Task: estimate the WC result for a sheet of CuTe₂Cl (in-plane strain: +2.4%, biaxial).
Answer: ionization potential 5.15 eV

Q: What does GGA-PBE give for orthorhombic Sb₂B₃As₅ (space group Fmm2, No. 42) (pressurized to 0.5 GPa)?
A: The density of states within about 0.2 eV of the Fermi level is 0.423 states/eV per atom.

Q: What does GFN1-xTB (tight binding) give for a sheet of Zr4S5Se3 (+3.2% biaxial strain in its plane)?
A: The hole mass (harmonic mean over directions) is 1.600 m_e, the energy relative to the unstrained cell is 16.39 meV/atom and the mean in-plane stress, positive in tension is 1.835 N/m.

Task: estimate the PBE+D3(BJ) result for tetragonal tin cadmium oxide SnCdO₂ (space group P4mm, No. 99).
Answer: mean electron mass 0.37 electron masses

Task: estimate the r²SCAN result for monoclinic yttrium scandium indium nitride Y₃Sc₂InN₆ (space group Cm, No. 8).
Answer: mean electron mass 0.29 electron masses

Task: estimate the GGA-PBE result for hexagonal intermetallic Ag₂Hg (space group P6/mmm, No. 191) (at the lattice parameters of Ag₂Bi) (remark: without LO-TO splitting).
Answer: top optical phonon 107 cm⁻¹

Q: What does rVV10 give for cubic perovskite CaHfO₃ (space group Pm3̄m, No. 221) (pressurized to 6 GPa)?
A: The mean electron mass is 0.51 electron masses.

Experimentally, BaAuBi (P63/mmc) at ambient pressure has a volume of 31.84 Å³/atom (diffraction).
Task: estimate the WC result for hexagonal intermetallic BaAuBi (space group P6₃/mmc, No. 194) (pressurized to 1 GPa).
Answer: volume 30.6 Å³ per atom

Q: What does PET-OMAD-S (machine-learned potential) give for cubic intermetallic Mo₆GaBi (space group Pm3̄, No. 200)?
A: The longitudinal speed of sound in a polycrystal is 5.763 km/s, the transverse speed of sound in a polycrystal is 3.145 km/s and the elastic Debye temperature is 415.3 K.

Q: What does GGA-PBEsol give for rhombohedral Al₈C₃N₄ (space group R3̄m, No. 166) (pressurized to 5 GPa)?
A: The change in volume is -2.637 %.

Task: estimate the GGA-PBE result for trigonal Ti₈Al₂C₃N₃ (space group P3̄m1, No. 164).
Answer: density 4.544 g/cm³, mean distance to the nearest neighbour 2.195 Å, lattice constant a 3.043 Å, lattice constant c 23.46 Å and mean distance from the Ti site to its first shell of neighbours 2.131 Å

Task: estimate the optB88-vdW result for trigonal GaScBN₃ (space group P3m1, No. 156).
Answer: theoretical band gap 2.34 eV

Task: estimate the GGA-PBE result for rhombohedral intermetallic Ru₂CoNiAl₄ (space group R3̄m, No. 166) (under uniaxial strain of +1.2% in the [0001] direction).
Answer: lattice constant a 4.146 Å, lattice constant c 20.59 Å, density 6.948 g/cm³, mean distance to the nearest neighbour 2.531 Å, shortest distance from Co to its first shell of neighbours 2.531 Å and longest distance from Co to its first shell of neighbours 2.547 Å

Task: estimate the GGA-PBEsol result for chalcopyrite MgGeAs₂.
Answer: density 4.157 g/cm³, mean distance to the nearest neighbour 2.482 Å, lattice constant a 5.972 Å, lattice constant c 11.05 Å and mean distance from the Ge site to its 4 nearest neighbours 2.439 Å

Q: What does LDA+U give for orthorhombic barium titanium lead oxide Ba₂TiPbO₆ (space group Amm2, No. 38) (+3% (001) biaxial strain)?
A: The mean electron mass is 0.38 electron masses.

Task: estimate the GGA-PBEsol result for HfZrTiN3 (space group P3m1) (+3% biaxial strain in the (0001) plane, other dimensions held).
Answer: mean distance to the nearest neighbour 2.234 Å, shortest distance from Ti to its first shell of neighbours 2.189 Å and longest distance from Ti to its first shell of neighbours 2.247 Å

Measurements on ScAlO3 (Pnma) find a volume of 9.30 Å³/atom (283 K, diffraction).
Q: What does GGA-PBE give for monoclinic scandium aluminum oxide ScAlO₃ (space group C2/m, No. 12)?
A: The volume is 10.7 Å³ per atom.

Q: What does PET-MAD-S 1.6 (machine-learned potential) give for a sheet of molybdenum selenide MoSe₂ (in-plane strain: -1.5%, biaxial)?
A: The energy relative to the unstrained cell is 5.457 meV/atom and the mean in-plane stress, positive in tension is -1.796 N/m.

Task: estimate the LDA (VWN) result for orthorhombic tin oxide SnO (space group Pmn2₁, No. 31).
Answer: hole mass (harmonic mean over directions) 0.745 m_e

Q: What does GGA-PBE give for monoclinic zirconium tantalum molybdenum carbide ZrTa₂Mo₃C₆ (space group P2/m, No. 10) (+2.4% (001) biaxial strain)?
A: The theoretical band gap is 0.00 eV.

Task: estimate the GGA-PBEsol result for rhombohedral tin lead selenide SnPbSe₂ (space group R3̄m, No. 166) (-2.4% (101̄0) biaxial strain).
Answer: strain normal to the (10-10) plane 2.289 %

Task: estimate the LDA result for rock-salt YTe.
Answer: energy of formation -1.43 eV per atom

Task: estimate the MACE-MPA-0 (machine-learned potential) result for La2ScTa (space group Pmm2).
Answer: energy of formation 0.42 eV per atom

Experiment gives ScN (Fm-3m) a Debye temperature of 721 K.
Q: What does r2SCAN+rVV10 give for ScN (space group P63/mmc)?
A: The transverse speed of sound in a polycrystal is 5.701 km/s and the elastic Debye temperature is 826.8 K.